Simulation summary

compound, space group, system, experiment, theory, remark, result
Hg6 Se1 Te6 Zn1, No. 160, "P-on-Te substitution (PTe) (site 3 of 6), x_P = 5.56%", -, DFT (PBE), doubtful, c 79.41 angstrom
Ge3 Si2 Sn1, No. 156, "Al-on-Si substitution (AlSi) (site 2 of 2), on 1 of 8 sublattice sites", -, PW91, doubtful: it includes the strain energy of another functional's geometry, ΔE_sub -0.20 eV
K1 Mn1 S2, No. 15, "(001) facet, 4.9 Å thin film", -, revPBE, -, E_vac − E_VBM 3.61 eV
B16 La1 Lu2 Y1, No. 6, -, -, DFT (PBEsol), -, ρ 6.213 g/cm³; average distance from each atom to its closest neighbor 1.891 angstrom; lattice parameter a 7.075 angstrom; b 4.007 angstrom; c 7.078 angstrom; angle between the a and c axes of the conventional cell 90.73 °
AuCuO4F2, C2, -, -, PBE+D3(BJ), doubtful, "direction-averaged optical dielectric constant 7.962; n_avg (long-wavelength limit, mean over directions) 2.822"
TaN, P-3m1, "neutral N vacancy, 36-atom cell, N-rich", -, PET-OMAD-S (machine-learned potential), -, defect formation energy 3.04 eV
Ge1 N4 Si2, No. 6, "neutral Si-site vacancy (VSi) (site 3 of 4), periodic cell with 28 atoms", -, DFT (LDA), "doubtful: the moment doesn't fit the electron count, so bands are partly filled on this k-mesh", calculated largest energy gap near the Fermi level 2.987 eV; calculated HOMO-LUMO gap 0.000 eV
Co1 Ni1 Si4, No. 59, "(100) facet, 3.8 Å thin film", -, DFT (LDA), -, DOS near EF (about ±0.2 eV) 0.439 states/eV per atom
Ga1 Sb1 Se2 Te1, No. 160, "free-standing 2D crystal, thickness 1 layer", -, optB88-vdW, doubtful: it includes the strain energy of another functional's geometry, cleavage energy 0.38 J m⁻²
Pb3 Sr1, No. 221, -, Pb3 Sr1 (P4/mmm): volume = 30.84 Å³/atom (diffraction), DFT (r2SCAN), -, mean atomic volume 31.4 Å³ per atom
Co1 Fe2 Ni1, No. 123, "(110) facet, 6.8 Å thin film", -, MACE-MPA-0 (machine-learned potential), -, surface energy per unit area 2.41 J m⁻²
Ge1 Si3, No. 31, "(100) facet, film thickness: 3.9 Å, termination: H", -, DFT (PBE), -, EA 2.77 eV
Si2 Sn1, No. 164, "B-on-Si substitution (BSi) (next to 1 Si and 3 Sn), on 1 of 16 sublattice sites", -, PET-MAD-S 1.6 (machine-learned potential), -, ΔE_sub 0.43 eV
WC-type niobium(III) nitride, -, "(11-20) facet, 7.4 Å thin film", -, RPBE, -, DOS near EF (about ±0.2 eV) 0.557 states/eV per atom
Al1 Ta1, -, "thin film exposing the (110) face, ~12 Å thick ({100} of the parent cubic lattice), outermost Al replaced by In", -, DFT (PBE), -, DOS near EF (about ±0.2 eV) 0.522 states/eV per atom
Mo1 N2 Ti1, No. 12, "W-on-Mo substitution (WMo) (site 3 of 3), on 1 of 8 sublattice sites", -, DFT (PBEsol), -, DOS near EF (about ±0.4 eV) 0.355 states/eV per atom